Computed values

Task: estimate the r2SCAN meta-GGA result for CeYIr6B4 in P6/mmm.
Answer: magnetic moment per atom 0.0 Bohr magnetons per atom

Task: estimate the DFT (PBEsol) result for L21 VMn2Al (remark: doubtful).
Answer: magnetic moment per atom 0.5 Bohr magnetons per atom
In experiments on it, the saturation moment per atom is 0.5 μB (L2_1 Heusler).

Task: estimate the PBE+U result for orthorhombic F7 Fe2 Na2 in Imm2, no. 44.
Answer: magnetic moment per atom 0.1 Bohr magnetons per atom
Experiment gives F7 Fe2 Na2 (weberite-derived) a saturation moment per atom of 0.0682 μB.

Q: What does DFT (PBE) give for orthorhombic Fe3 Ge2 Mo3 in Pmmm, no. 47?
A: The magnetic moment per atom is 0.8 Bohr magnetons per atom.

Task: estimate the DFT (PBEsol) result for Sr2RuNbO6 in P4/mmm (at 4.5 GPa) (remark: doubtful).
Answer: magnetic moment per atom 0.1 Bohr magnetons per atom

Task: estimate the DFT (PBEsol) result for schreibersite (Fe3P) (+0.5% axial strain in the [001] direction).
Answer: magnetic moment per atom 1.3 Bohr magnetons per atom
Experiment gives unstrained Fe3P (I-4) a saturation moment per atom of 1.381 μB (magnetization extrapolated to infinite field and 0 K).

Q: What does r2SCAN meta-GGA give for hexagonal F9 Fe2 Mg1 Rb3 in P63/mmc, no. 194?
A: The magnetic moment per atom is 0.5 Bohr magnetons per atom.

Task: estimate the DFT (PBE) result for tetragonal Fe3 Mn1 Ni4 in I4/mmm, no. 139.
Answer: magnetic moment per atom 1.7 Bohr magnetons per atom

Task: estimate the DFT (PBE) result for orthorhombic B1 Mo1 Ni1 in Pnma, no. 62.
Answer: magnetic moment per atom 0.0 Bohr magnetons per atom

Q: What does r2SCAN meta-GGA give for rhombohedral Ni1 Pt1 in R-3m, no. 166?
A: The magnetic moment per atom is 0.6 Bohr magnetons per atom.
As measured, Ni1 Pt1 (disordered, Fm-3m) has a saturation moment per atom of 0.25 μB (disordered, vibrating sample magnetometer).

Q: What does DFT-LDA give for MnO in I-4m2 (+0.75% biaxial strain in the (001) plane)?
A: The magnetic moment per atom is 0.0 Bohr magnetons per atom.

Q: What does DFT (PBE) give for cubic Ir2 Nd2 O7 in Fd-3m, no. 227?
A: The magnetic moment per atom is 0.5 Bohr magnetons per atom.

Q: What does DFT (PBE) give for trigonal S6 Sn2 V1 in P-3m1, no. 164?
A: The magnetic moment per atom is 0.1 Bohr magnetons per atom.

Task: estimate the DFT (PBE) result for KLaCrO4 in Cmcm (Amm2 order with 78% unlike pairs).
Answer: magnetic moment per atom 0.3 Bohr magnetons per atom

Task: estimate the DFT (PBEsol) result for MnFe2Co4Ni5 in Pmmm (+3.6% uniaxial strain along [001], other dimensions held).
Answer: magnetic moment per atom 1.4 Bohr magnetons per atom

Task: estimate the HSE06 hybrid DFT result for monoclinic Fe1 Li2 S3 in C2/m, no. 12.
Answer: magnetic moment per atom 0.3 Bohr magnetons per atom

Task: estimate the BLYP result for orthorhombic Cr1 Ge2 Hg2 in Imm2, no. 44.
Answer: magnetic moment per atom 0.8 Bohr magnetons per atom

Q: What does SCAN give for orthorhombic Fe1 Pd1 Zr1 in Imma, no. 74?
A: The magnetic moment per atom is 0.6 Bohr magnetons per atom.

Q: What does DFT (PBEsol) give for cubic Mn1 S2 in Pa-3, no. 205 (-2.25% axial strain in the [111] direction)?
A: The magnetic moment per atom is 0.3 Bohr magnetons per atom.

Task: estimate the DFT (PBE) result for tetragonal O5 Ru1 W1 in I4mm, no. 107 (+2.25% [100]/[001] shear strain).
Answer: magnetic moment per atom 0.0 Bohr magnetons per atom

Task: estimate the optB88-vdW result for trigonal Co9 Fe1 Mn1 Pt1 in P3m1, no. 156.
Answer: magnetic moment per atom 1.7 Bohr magnetons per atom

Q: What does r2SCAN+rVV10 give for orthorhombic Mn1 O4 Se1 in Pnma, no. 62 (remark: not the ground state)?
A: The magnetic moment per atom is 0.8 Bohr magnetons per atom.

Task: estimate the DFT (PBEsol) result for γ-Fe2SiO4 in Fd-3m, no. 227.
Answer: magnetic moment per atom 1.1 Bohr magnetons per atom

Task: estimate the HSE03 result for rhombohedral BiFeO3 (+2% axial strain in the [0001] direction) (remark: not the ground state).
Answer: magnetic moment per atom 1.0 Bohr magnetons per atom
Experimentally, BiFeO3 (perovskite) has a saturation moment per atom of 0.01 μB (in a saturating field, 5 K, weak ferromagnetism of canted antiferromagnet, epitaxial film, SQUID magnetometry).